Formula; Space group; System; Theory; Remark; Result; lab value
HfFe3Al2; Cmmm; -; GGA-PBEsol; -; "cell parameter a 4.128 Å; unit-cell parameter b 12.35 Å; cell length c 2.993 Å; density ρ 8.709 g/cc; mean distance to the closest neighbouring atom 2.488 Å; average nearest-neighbor distance around Hf (CN = 8) 2.594 Å"; -
HgCd5Se4Te2; P3m1; +1.5% strain applied along the [11-20] axis; r²SCAN; -; "cell parameter a 4.436 Å; cell length c 21.70 Å; density ρ 5.924 g/cc; mean distance to the closest neighbouring atom 2.687 Å; distance from cadmium to the closest atom in its first coordination shell 2.657 Å; distance from Cd to its farthest first-shell neighbor 2.841 Å"; -
Al2ZrSr2BaO9; P-3m1; biaxially strained by +0.5% in the (0001) plane; r²SCAN; -; "cell parameter a 5.603 Å; cell length c 6.830 Å; density ρ 5.381 g/cc; mean distance to the closest neighbouring atom 2.096 Å; distance from zirconium to the closest atom in its first coordination shell 2.078 Å; distance from Zr to its farthest first-shell neighbor 2.078 Å"; -
lanthanum zinc silicide LaZnSi; P-6m2; -; r²SCAN; -; "cell parameter a 4.210 Å; cell length c 4.422 Å; density ρ 5.686 g/cc; mean distance to the closest neighbouring atom 2.715 Å; distance from lanthanum to the closest atom in its first coordination shell 3.286 Å; distance from La to its farthest first-shell neighbor 3.286 Å"; -
LiAgIn2S4; I-4; -; HSE06; -; "cell parameter a 5.819 Å; cell length c 11.26 Å; density ρ 4.116 g/cc; mean distance to the closest neighbouring atom 2.476 Å; average nearest-neighbor distance around S (CN = 4) 2.494 Å"; -
NaMoCl6; R-3; -; r²SCAN; -; "cell parameter a 6.346 Å; cell length c 17.53 Å; density ρ 2.703 g/cc; mean distance to the closest neighbouring atom 2.397 Å; distance from chlorine to the closest atom in its first coordination shell 2.337 Å; distance from Cl to its farthest first-shell neighbor 2.337 Å"; -
ordered Sn0.5Ge0.5; P-6m2; -; r²SCAN; -; "cell parameter a 4.316 Å; cell length c 7.139 Å; density ρ 5.517 g/cc; mean distance to the closest neighbouring atom 2.566 Å; distance from germanium to the closest atom in its first coordination shell 2.481 Å; distance from Ge to its farthest first-shell neighbor 2.651 Å"; -
aluminum chloride AlCl3; R-3; external pressure of 3 GPa; r²SCAN+D3(BJ); -; "cell parameter a 5.801 Å; cell length c 16.46 Å; density ρ 2.769 g/cc; mean distance to the closest neighbouring atom 2.300 Å"; AlCl3 (hexagonal) at ambient pressure: density 2.44 g/cm³ (298 K, fused)
ordered In0.5Ga0.5Sb; P3m1; -; r²SCAN; -; "cell parameter a 4.471 Å; cell length c 7.399 Å; density ρ 5.550 g/cc; mean distance to the closest neighbouring atom 2.709 Å"; -
Ba2MgSeO6; Fm-3m; -; GGA-PBEsol; -; "cell parameter a 7.930 Å; density ρ 6.312 g/cc; mean distance to the closest neighbouring atom 2.058 Å"; -
cadmium mercury zinc sulfide Cd2Hg2ZnS5; I-4m2; -; r²SCAN; -; "cell parameter a 4.081 Å; cell length c 29.24 Å; density ρ 5.808 g/cc; mean distance to the closest neighbouring atom 2.491 Å"; -
GaSb; R-3m; +1% uniaxial strain along [0001]; r²SCAN; -; "cell parameter a 4.336 Å; cell length c 21.56 Å; density ρ 5.434 g/cc; mean distance to the closest neighbouring atom 2.575 Å; distance from gallium to the closest atom in its first coordination shell 2.479 Å; distance from Ga to its farthest first-shell neighbor 2.671 Å"; unstrained GaSb (F-43m): density 5.62 g/cm³ (298 K)
magnesium zinc oxide Mg5ZnO6; P-6m2; -; r²SCAN; -; "cell parameter a 3.477 Å; cell length c 12.62 Å; density ρ 3.556 g/cc; mean distance to the closest neighbouring atom 2.008 Å; distance from oxygen to the closest atom in its first coordination shell 2.008 Å; distance from O to its farthest first-shell neighbor 2.142 Å"; -
intermetallic VIrCo; P6_3/mmc; biaxially strained by +1.5% in the (0001) plane; r²SCAN; -; "cell parameter a 4.099 Å; cell length c 5.180 Å; density ρ 13.31 g/cc; mean distance to the closest neighbouring atom 2.441 Å; distance from vanadium to the closest atom in its first coordination shell 2.367 Å; distance from V to its farthest first-shell neighbor 2.698 Å"; -
chromium fluoride CrF3; R-3c; -; HSE06; -; "cell parameter a 5.071 Å; cell length c 13.21 Å; density ρ 3.692 g/cc; mean distance to the closest neighbouring atom 1.908 Å; average nearest-neighbor distance around Cr (CN = 6) 1.908 Å"; a = 4.98, c = 13.22 Å (trigonal), density 3.8 g/cm³ (288 to 298 K)
intermetallic VCu3Zn2; P4/mmm; -; r²SCAN; -; "cell parameter a 2.608 Å; cell length c 10.94 Å; density ρ 8.314 g/cc; mean distance to the closest neighbouring atom 2.580 Å; average nearest-neighbor distance around V (CN = 12) 2.619 Å"; -
scandium zirconium titanium silicide ScZr4TiSi4; P4/m; -; r²SCAN; -; "cell parameter a 6.973 Å; cell length c 3.752 Å; density ρ 5.188 g/cc; mean distance to the closest neighbouring atom 2.630 Å"; -
HfTiMn4; F-43m; -; GGA-PBEsol; -; "cell parameter a 6.770 Å; density ρ 9.549 g/cc; mean distance to the closest neighbouring atom 2.527 Å"; -
intermetallic SrMgAu2Sn; I-4m2; -; r²SCAN; -; "cell parameter a 4.482 Å; cell length c 12.03 Å; density ρ 8.584 g/cc; mean distance to the closest neighbouring atom 2.897 Å"; -
LiNbO3-type ZnSnO3; R3c; +0.75% uniaxial strain along [0001]; r²SCAN; -; "cell parameter a 5.260 Å; cell length c 14.13 Å; density ρ 6.832 g/cc; mean distance to the closest neighbouring atom 2.003 Å; distance from tin to the closest atom in its first coordination shell 2.045 Å; distance from Sn to its farthest first-shell neighbor 2.102 Å"; unstrained ZnSnO3 (R3c): a = 5.262, c = 14.003 Å (powder)
Al3GaSb3As; Pmm2; biaxially strained by -0.75% in the (100) plane; HSE06; -; "cell parameter a 4.299 Å; unit-cell parameter b 8.497 Å; cell length c 5.984 Å; density ρ 4.489 g/cc; mean distance to the closest neighbouring atom 2.561 Å; distance from arsenic to the closest atom in its first coordination shell 2.469 Å"; -
intermetallic MgIn2; C2/c; -; GGA-PBEsol; -; "cell parameter a 9.513 Å; unit-cell parameter b 5.521 Å; cell length c 7.035 Å; density ρ 5.934 g/cc; mean distance to the closest neighbouring atom 3.127 Å; cell angle beta (conventional cell) 129.7 °"; -
sodium calcium tin bromide Na2CaSnBr6; R3; -; r²SCAN; -; "cell parameter a 7.417 Å; cell length c 20.06 Å; density ρ 3.566 g/cc; mean distance to the closest neighbouring atom 2.912 Å"; -
intermetallic VMn2Zn; P4/mmm; -; r²SCAN; doubtful; "cell parameter a 3.094 Å; cell length c 5.831 Å; density ρ 6.729 g/cc; mean distance to the closest neighbouring atom 2.619 Å; average nearest-neighbor distance around Zn (CN = 14) 2.814 Å"; -